{"formula": "rock-salt AgCl", "xc": "rev-vdW-DF2", "volume per atom [A^3/atom]": 21, "experiment": "volume 21.33 Å³/atom (diffraction)"}
{"formula": "triclinic KAg2SbS3", "sg": "No. 2", "xc": "r²SCAN0", "calculated energy gap [eV]": 3.6}
{"formula": "sinoite (Si2ON2)", "xc": "BEEF-vdW", "calculated energy gap [eV]": 5.1}
{"formula": "α-Sr3(PO4)2", "sg": "No. 166", "xc": "vdW-DF-cx", "bulk modulus B [GPa]": 95, "experiment": "bulk modulus 89.5 GPa (powder, room-temperature synchrotron XRD in multianvil press to 20 GPa)"}
{"formula": "linnaeite (Co3S4)", "xc": "r2SCAN meta-GGA", "volume per atom [A^3/atom]": 15, "experiment": "volume 14.91 Å³/atom (diffraction)"}
{"formula": "CaC2-type BaO2", "xc": "PBE0", "volume per atom [A^3/atom]": 17, "experiment": "volume 16.52 Å³/atom (diffraction)"}
{"formula": "orthorhombic MoO3", "xc": "DFT-LDA", "remark": "the highest polar mode's", "zone-center TO phonon frequency [cm^-1]": 1037}
{"formula": "orthorhombic PbBr2", "xc": "r2SCAN meta-GGA", "lattice constant a [Å]": 8.142, "length of lattice vector b [Å]": 4.740, "c [Å]": 9.798, "experiment": "a = 8.059, b = 4.732, c = 9.54 Å (diffraction, on the paper's own axes)"}
{"formula": "monoclinic Tl2TeI6", "sg": "No. 14", "xc": "LAK", "formation enthalpy [eV atom⁻¹]": -0.5}
{"formula": "Ba4Ga4SnSe12", "sg": "P-421c", "xc": "PBE0", "calculated energy gap [eV]": 3.1, "experiment": "band gap 2.16 eV (tetragonal)"}
{"formula": "L12 PdAu3", "sg": "No. 221", "xc": "HSE06 hybrid DFT", "lattice constant a [Å]": 4.063}
{"formula": "C15 HfCo2", "sg": "Fd-3m", "xc": "r²SCAN+rVV10", "net magnetic moment μ [μ_B/atom]": 0.7}
{"formula": "beta-CoAl", "xc": "DFT (PBE)", "μ_spin(Co) [μ_B]": 0.00}
{"formula": "α-La2S3", "xc": "B3LYP", "calculated direct band gap [eV]": 2.38, "experiment": "La2S3 (γ, Th3P4-defect structure, I-43d): optical gap 2.8 eV"}
{"formula": "monoclinic NaCrSi2O6", "sg": "No. 15", "xc": "r²SCAN+D4", "bulk modulus B [GPa]": 135, "experiment": "bulk modulus 134 GPa (with a fitted pressure derivative of 2.0, by high-pressure x-ray diffraction, on a single crystal)"}
{"formula": "Fe2B2O5", "sg": "P-1", "xc": "AM05", "μ_spin(Fe) [μ_B]": 3.34}